Computed values

We ran r2SCAN on Pt7In3 [C2/m, no. 12] (at 5 GPa) and found that its average volume per atom is 16.2 Å³/atom.
When KInPo [P2_1/m, no. 11] is calculated with PBEsol, the calculated E_gap is 0.00 eV.
We ran r2SCAN on CoPt5 [C2/m, no. 12] (at 16 GPa) and found that its electronic DOS in a window of about ±0.2 eV centered on the Fermi energy is 0.976 states/eV per atom, its spin polarization around the Fermi energy is -25.64 %, its polycrystalline shear modulus in the Voigt-Reuss-Hill approximation is 104.1 GPa, its E_VRH is 282.9 GPa, its maximum local spin moment is 2.219 Bohr magnetons and its Poisson's ratio (Voigt–Reuss–Hill average) is 0.358.
We ran evGW0@PBEsol on In7GaSe4S4 [P3m1] (at 2 GPa) and found that its calculated smallest direct gap is 1.299 eV.
We ran r2SCAN on HfMgTi2Bi2 [I4mm, no. 107] and found that its lattice parameter a is 4.319 angstrom, its c is 14.44 angstrom, its crystallographic density Dx is 8.831 g/cm^3 and its average distance from each atom to its closest neighbor is 2.969 angstrom.
We ran vdW-DF-cx on PtAg3 [Pm-3m, no. 221] (remark: doubtful) and found that its electronic DOS in a window of about ±0.2 eV centered on the Fermi energy is 0.279 states/eV per atom.
When W4Mo3 [I4/mmm, no. 139] (+2% uniaxial strain along [110]) is calculated with PET-MAD-S 1.6 (machine-learned potential), the average volume per atom is 16.0 Å³/atom.
When CoCu5 [P2/m, no. 10] is calculated with TM (remark: doubtful: it includes the strain energy of another functional's geometry), the ΔEf is 0.08 eV/atom.
When Ti5MnRh4 [P4/mmm, no. 123] is calculated with r2SCAN, the average volume per atom is 14.4 Å³/atom.
We ran PBEsol on a sheet of Ti2SSe3 (on the lattice of Sn2SSe3) (remark: doubtful: the cells may differ in a second way, such as a distortion that only some of them made, so their differences needn't come from the stated change) and found that its E_vac − E_CBM is 5.36 eV.
We ran WC on SrLaAlO4 [I4mm, no. 107] and found that its ΔEf is -3.38 eV/atom.
We ran HSE06 on CrN [I4/mmm, no. 139] (-1% biaxial strain in the (110) plane) and found that its maximum local spin moment is 2.713 Bohr magnetons. In experiments on unstrained CrN (NaCl type), the ordered moment is 2.4 μB (for Cr, low temperature, neutron diffraction).
We ran r2SCAN on Ag2SbGaTe4 [Ama2, no. 40] and found that its crystallographic density Dx is 5.638 g/cm^3, its average distance from each atom to its closest neighbor is 2.701 angstrom, its lattice parameter a is 9.289 angstrom, its unit-cell edge length b is 9.004 angstrom and its c is 12.92 angstrom.
When nickeline (NiAs) (+2.25% biaxial strain in the (0001) plane, other dimensions held) is calculated with PBEsol, the lowest q = 0 optical phonon frequency ν_opt (minus sign if imaginary) is 96.44 cm⁻¹.
We ran r²SCAN+D3(BJ) on SnF4 [C2/c] (at 2 GPa) and found that its electron effective mass m* is 0.50 m₀.
We ran HSE06 on CaBi2TiO6 [P-6m2, no. 187] (on the lattice of CaBi2HfO6) and found that its average distance from each atom to its closest neighbor is 2.112 angstrom and its mean distance d_avg of the 5 nearest atoms from the Ti site is 2.030 angstrom.
We ran PBEsol+D3 on CdIn4P4S [R3m, no. 160] (remark: doubtful: it includes the strain energy of another functional's geometry) and found that its ΔEf is -0.30 eV/atom.
When Al4CO4 [Cmc2_1, no. 36] is calculated with r2SCAN, the calculated E_gap is 4.36 eV.
When Sc4Li3Zn [P4/mmm, no. 123] is calculated with PBEsol (remark: without LO-TO splitting), the maximum zone-center phonon frequency (no LO-TO splitting) is 371 cm⁻¹.
When Nb6NiCu [Pm-3, no. 200] is calculated with PBEsol, the lowest q = 0 optical phonon frequency ν_opt (minus sign if imaginary) is 104.4 cm⁻¹.
We ran LAK on VSn2O6 [P4_2/mnm, no. 136] (remark: not the ground state) and found that its magnetic moment per atom is 0.11 μ_B/atom.
When HgMnBr6 [C2/m, no. 12] is calculated with r²SCAN+rVV10, the maximum local spin moment is 3.295 Bohr magnetons.
We ran OFR2 on S [P3_221, no. 154] (at 1.5 GPa) and found that its reciprocal of the direction-averaged inverse hole effective mass is 1.518 m₀.
When ordered Cs1.5Rb0.5Se [P-4m2, no. 115] is calculated with B3PW91, the calculated E_gap is 3.01 eV.
When LaMnSbO6 [P312] (at 6 GPa) is calculated with PBEsol+U, the average volume per atom is 12.7 Å³/atom.
We ran rVV10 on C8H9NSe [P-1, no. 2] (+0.75% biaxial strain in the (001) plane) and found that its average volume per atom is 10.3 Å³/atom.
We ran HSE06 on LuBiC3N6 [R3, no. 146] (+2% biaxial strain in the (0001) plane, other dimensions held) and found that its average distance from each atom to its closest neighbor is 1.413 angstrom, its distance from nitrogen to the closest atom in its first coordination shell is 1.203 angstrom and its longest N bond length in the first coordination shell is 1.245 angstrom.
We ran MACE-MPA-0 (machine-learned potential) on InBiO2 [C2/c, no. 15] and found that its compression modulus is 102 GPa.
When IrBO3 [R-3c, no. 167] is calculated with PET-OMat-S (machine-learned potential), the average volume per atom is 9.4 Å³/atom.
When Ni3Co3Ga2 [Pmmm, no. 47] is calculated with PBEsol+DMFT, the largest screened d-shell local moment in the paramagnetic phase is 0.915 Bohr magnetons, the maximum short-time (τ = 0) d-shell moment is 1.609 Bohr magnetons and the quasiparticle mass enhancement is 2.262.
We ran PBEsol on Fe [Fm-3m, no. 225] and found that its average volume per atom is 9.9 Å³/atom. Experiment gives it a volume of 11.58 Å³/atom (diffraction).
We ran PBEsol on RbNa2Bi [Fm-3m, no. 225] and found that its ΔEf is -0.38 eV/atom.